DFT results

Within TM, tetragonal InBSb2 in #115 ([001] axis strained uniaxially by -1.6%) is found to have an atomic volume of 25.0 A^3/atom.
Within r2SCAN, tetragonal Zn4O3S in #121 (under 12 GPa pressure) is found to have an atomic volume of 12.4 A^3/atom.
Within r2SCAN, LaRh2Pd4 in I4/mmm is found to have an atomic volume of 17.0 A^3/atom.
Within r2SCAN+SOC, hexagonal PtZn2Al in #194 is found to have an atomic volume of 15.4 A^3/atom.
Within EAM (force field), α-Ti in P63/mmc (-2.4% biaxial strain in the (10-10) plane) is found to have an atomic volume of 17.2 A^3/atom. Experiment gives unstrained Ti (P63/mmc) a volume of 17.66 Å³/atom (diffraction).
LaMn2Ge2N in Cmmm (+2% biaxial strain in the (001) plane) was studied in r2SCAN, where its atomic volume equals 16.4 A^3/atom.
Within r2SCAN, Tl2PdCl3Br in Amm2 (-1.6% uniaxial strain along [001]) is found to have an atomic volume of 31.6 A^3/atom.
Within MACE-MPA-0 (machine-learned potential), hexagonal Sr3PdAl3Ge2 in #189 is found to have an atomic volume of 23.6 A^3/atom.
Within PBEsol, monoclinic ordered In0.5Ga0.5As0.25P0.5Sb0.25 in #3 (under biaxial strain of +1% in the (100) plane) is found to have an atomic volume of 25.6 A^3/atom.
trigonal ordered Mg0.5Cd0.25Hg0.25Te in #156 (under biaxial strain of +2% in the (0001) plane) was studied in PBEsol, where its atomic volume equals 34.7 A^3/atom.
AlSb in F-43m was studied in PBEsol+D3(BJ), where its atomic volume equals 28.8 A^3/atom. Experimentally, it has a volume of 28.86 Å³/atom (diffraction).
Within HISS, hexagonal ordered Mg0.5Cd0.5S0.5Se0.5 in #186 is found to have an atomic volume of 25.5 A^3/atom.